Compound; Symmetry; Case; measured; Theory; Remark; Result
Mg6TeS4Se; #8; -; -; B1WC; -; calculated minimum vertical band gap 3.782 eV
InAl2P2N; #44; -; -; PBE0-1/3; -; calculated minimum vertical band gap 3.030 eV
CsTlHfF6; #149; -; -; HSE; -; calculated minimum vertical band gap 6.462 eV
Rb2BaSn2Te4; #12; -; -; HSE; -; calculated minimum vertical band gap 1.113 eV
Ag3SbO4; #218; -1% uniaxial strain parallel to [110]; -; HSE12; doubtful; calculated minimum vertical band gap 1.312 eV
2H-WSe2; -; shear strain of +4.5% between the [11-20] and [0001] directions; unstrained WSe2 (P63/mmc): smallest direct gap 1.62 eV (300 K, piezoreflectance); optB88-vdW; -; calculated minimum vertical band gap 1.442 eV
AgNO3; R-3c; -; -; r²SCAN+D4; -; calculated minimum vertical band gap 2.174 eV
2H-AuAlO2; -; with the lattice vectors of InAlO2; -; HSE; -; calculated minimum vertical band gap 2.928 eV
2H-SiC; #186; -0.8% uniaxial strain parallel to [1-100]; unstrained SiC (cubic, F-43m): smallest direct gap 6.0 eV (300 K); B1WC; -; calculated minimum vertical band gap 5.056 eV
AlBN2; R3m; +2% biaxial strain in the (0001) plane; -; HSE; -; calculated minimum vertical band gap 5.349 eV
Na2LiSe3; #8; -; -; PBE0; -; calculated minimum vertical band gap 2.747 eV
half-Heusler LiMgN; -; -; LiMgN (alloy, Fm-3m): band gap 3.3 eV; PBE0@PBE; -; calculated minimum vertical band gap 4.232 eV
GaPS2Se2; C2; on the lattice of InPS2Se2; -; r²SCAN; -; calculated minimum vertical band gap 2.452 eV
KPtO6I; P312; +1.5% biaxial strain in the (11-20) plane, other dimensions held; -; HSE; -; calculated minimum vertical band gap 3.771 eV
herzenbergite (SnS); -; -3.6% (010) biaxial strain, out-of-plane dimension fixed; unstrained SnS (orthorhombic puckered-layer (Pmcn), Pnma): smallest direct gap 1.28 eV (300 K, polarized reflection/transmission); LAK; -; calculated minimum vertical band gap 1.389 eV
Pd3PtAg2S6; #164; under an applied pressure of 4 GPa; -; HSE; -; calculated minimum vertical band gap 1.313 eV
In2AlP2As; #8; under an applied pressure of 0.5 GPa; -; GGA-PBEsol; -; calculated minimum vertical band gap 0.834 eV
ordered Cs1.5Rb0.5Te; #115; -; -; DD-RSH-CAM+SOC; -; calculated minimum vertical band gap 3.488 eV
Mg3Zn3S2Se4; Cm; +1% uniaxial strain along [010]; -; HSE; -; "calculated minimum vertical band gap 3.039 eV; E(ε) − E(0) 0.473 meV/atom; σ_uniaxial (tensile > 0) 0.641 GPa"
Ba2CdH6; #164; -; -; DD-PBE0; -; calculated minimum vertical band gap 2.775 eV
CaGe4O9; #5; (010) in-plane biaxial strain of +0.5%; -; r²SCAN; -; calculated minimum vertical band gap 3.975 eV
PbI2; #62; -; PbI2 (2H, P-3m1): band gap 2.55 eV (series limit of Wannier exciton lines, optical absorption); GGA-PBEsol; -; calculated minimum vertical band gap 2.368 eV
LaCu2InO4; #164; (0001) in-plane biaxial strain of +3%; -; HISS+SOC; -; "calculated minimum vertical band gap 2.903 eV; E(ε) − E(0) 15.70 meV/atom; average in-plane stress (tensile positive) 5.136 GPa"
InAlPAs; P3m1; +3% shear strain between [1-100] and [0001]; -; PBE0; -; calculated minimum vertical band gap 2.344 eV
SrZnOTe; #186; -; -; DD-RSH-CAM; -; calculated minimum vertical band gap 3.292 eV
ordered Sr0.75Ca0.25Br2; #139; -; -; evGW0@PBEsol; -; calculated minimum vertical band gap 6.014 eV
CdGa4Sb4Te; #160; -; CdGa4Sb4Te (alloy, F-43m): band gap 0.8 eV (300 K, handbook value); r²SCANh; -; calculated minimum vertical band gap 0.752 eV
3R-WS2; R3m; +0.5% uniaxial strain along [11-20]; unstrained WS2 (3R, R3m): smallest direct gap 2.06 eV (77 K, A exciton transition energy, exciton binding not added); r²SCAN+D3(BJ); -; calculated minimum vertical band gap 1.937 eV
hexagonal ZnTe; #186; -; ZnTe (P63mc): band gap 2.3 eV (nanostructure, micro-photoluminescence of single nanowires at room temperature); LDA+SOC; -; calculated minimum vertical band gap 0.686 eV
Ir4P4Te3S; #146; (0001) in-plane biaxial strain of +1.5%; -; GGA-PBEsol; -; calculated minimum vertical band gap 1.310 eV
Y2O3; #60; -; Y2O3 (Ia-3): band gap 5.6 eV (approximate value); DFT-LDA; -; calculated minimum vertical band gap 4.192 eV
AgAl3As2Te2; P-4m2; -; -; r²SCAN; -; calculated minimum vertical band gap 1.309 eV